DFT results

Formula  Symmetry  Theory  Result  experiment
tetragonal Nb₂V₄BeAl  P4/mmm  r²SCAN  energy of formation -0.13 eV/atom  -
LaCuAs  P63/mmc  r²SCAN  volume 21.5 Å³/atom  -
monoclinic Mn₂O(AsO₄)  C2/c  r2SCAN+U  volume 12.4 Å³/atom  -
tetragonal BaRe₂P₂  I4/mmm  r²SCAN  volume 20.4 Å³/atom  -
monoclinic Ag₅(HF₂)₂F₈  C2/m  r²SCAN  volume 12.9 Å³/atom  -
CuAuO2  Imma  r²SCAN  density 8.86 g/cm³; energy above competing phases 111 meV/atom; cohesive energy 3.63 eV/atom; states at Fermi level 0.24 per eV per atom  -
monoclinic Ba₃VO₃(BO₃)  P2₁  r2SCAN+U  energy of formation -2.94 eV/atom  -
cubic ReO₃  Pm-3m  r²SCAN  energy of formation -1.76 eV/atom  formation enthalpy -588.9 kJ/mol (298 K, Barin thermochemical tables)